Calculated properties

In experiments on Y2C (R-3m), the volume is 22.71 Å³/atom (diffraction). With DFT (PBEsol), we obtain for diyttrium carbide electride (space group R-3m) a volume of 22.3 A^3/atom.
Calculations on Sn substituting for As in Sr4As2Te (space group I41/amd) (1 in 8) with PET-OMAD-S+D3(BJ) (machine-learned potential) yield an energy of substitution of 2.40 eV.
Calculations on the TaTi2SiC4 (11-20) surface (space group P3m1) (6.5 Å slab) with DFT (PBEsol) yield a DOS within ~0.2 eV of EF of 0.274 states/eV per atom.
Calculations on the CmPd3 (111) surface (space group Pm-3m) (4.7 Å slab) with DFT-LDA (remark: not the ground state) yield a work function Φ of 4.28 eV.
With r2SCAN meta-GGA, we obtain for Cr_Al^{0} in Cr6AlP (space group Pm-3) (32-atom simulation cell, with respect to the elemental phases) an E_form of 1.56 eV.
With r2SCAN meta-GGA, we obtain for the (010) surface of In5N2As2Sb (space group Cm) (8.0 Å film) a mean nearest-neighbor separation of 2.338 angstrom, a z_max − z_min of the slab's atomic positions of 7.519 angstrom and a minimum interatomic distance of 2.080 angstrom.
Calculations on Pd substituting for Cu (next to 4 Ag and 8 Cu) in AgCu3 (space group C2/m) (8.33% Pd) with r2SCAN meta-GGA yield a lattice parameter along the a axis of 8.689 angstrom, a length of lattice vector b of 2.691 angstrom, a c-axis lattice parameter of 4.625 angstrom, an average nearest-neighbor distance at the 12-coordinate dopant site of 2.667 angstrom and a volumetric strain based on volume per atom of 1.940 %.
With r2SCAN+rVV10, we obtain for Ca2LaAg2Al7 (space group R-3m) (remark: doubtful: it includes the strain energy of another functional's geometry) a formation enthalpy of -0.39 eV atom⁻¹.
Calculations on Te substituting for Zr in ZrSe3 (space group P21/m) (1 in 8) with r2SCAN+rVV10 yield a lattice parameter along the a axis of 5.449 angstrom, a length of lattice vector b of 3.816 angstrom, a c-axis lattice parameter of 9.537 angstrom, an average nearest-neighbor distance at the 8-coordinate dopant site of 2.949 angstrom and a volumetric strain based on volume per atom of 2.126 %.
Calculations on P_Se in CaYSe2 (space group R-3m) (1 out of 14) with r2SCAN+D3(BJ) yield a DOS within ~0.4 eV of EF of 0.335 states/eV per atom.
With MACE-MPA-0+D3(BJ) (machine-learned potential), we obtain for V_Sr^{0} in SrY2Te4 (space group P2/m) (28-atom simulation cell, with respect to the elemental phases) an E_form of 4.31 eV.
With r2SCAN meta-GGA, we obtain for the (110) surface of Mo2C (space group Pbcn) (11.1 Å film) a DOS within ~0.2 eV of EF of 0.560 states/eV per atom.
Calculations on Zn6SSe5 (space group Pmm2) with r2SCAN meta-GGA yield a lattice parameter along the a axis of 3.973 angstrom, a length of lattice vector b of 11.93 angstrom and a c-axis lattice parameter of 5.614 angstrom.
Calculations on a 2D form of HfSeTe (space group P-3m1) (3-layer) with r2SCAN+rVV10 (remark: doubtful: the gap is so narrow that the bands may be crossed or inverted) yield a theoretical Eg (direct) of 0.942 eV.
Calculations on the Cs2KI3 (11-20) surface (space group P-3m1) (5.2 Å slab) with PET-OMat-S (machine-learned potential) yield a surface formation energy of 0.11 J/m^2.
With r2SCAN meta-GGA, we obtain for Ba_Cs in Cs2Ge3Te5 (space group C2/m) (1 out of 6) a lattice parameter along the a axis of 17.06 angstrom, a length of lattice vector b of 4.532 angstrom, a c-axis lattice parameter of 11.24 angstrom, an average nearest-neighbor distance at the 11-coordinate dopant site of 3.988 angstrom and a volumetric strain based on volume per atom of -1.890 %.
Calculations on Se_P in BaScP2O8 (space group P-3m1) (1 out of 6) with HSE06 hybrid DFT yield a DOS within ~0.4 eV of EF of 0.465 states/eV per atom.
Calculations on Al2GeTe (space group I-42d) with SCAN (remark: doubtful) yield an electron effective mass m* of 0.33 m0.
Calculations on the (001) surface of Co2PtNi8 (space group C2/m) (5.4 Å film) with DFT (PBEsol) yield a DOS within ~0.2 eV of EF of 1.410 states/eV per atom, a spin polarisation of the electronic states near the Fermi level of -68.80 % and a maximum local spin moment of 2.007 Bohr magnetons.
With HSE06 hybrid DFT, we obtain for the Ti3Ru (010) surface (space group Cmcm) (8.8 Å slab) a theoretical electronic band gap of 0.00 eV.
With DFT (PBEsol), we obtain for a (11-20) slab of HfAgZn (thickness ≈ 9 Å, Mg substituted for the outermost Ag) a mean nearest-neighbor separation of 2.719 angstrom, a thickness d from the bottommost to the topmost atom of 7.684 angstrom and a distance from a substituent to the closest unsubstituted atom of the slab of 2.716 angstrom.
With BEEF-vdW, we obtain for the Ru2RhPt (110) surface (space group P4mm) (7.6 Å slab) a DOS within ~0.2 eV of EF of 1.403 states/eV per atom.
Calculations on the MnAu2Zn (110) surface (space group Fm-3m) (4.4 Å slab) with DFT (PBEsol) yield a surface formation energy of 1.16 J/m^2.
Calculations on Sb_Te in Pd2MnTe4 (space group I41/amd) (1 out of 16) with r2SCAN meta-GGA (remark: doubtful: it includes the strain energy of another functional's geometry) yield an energy of substitution of 0.22 eV.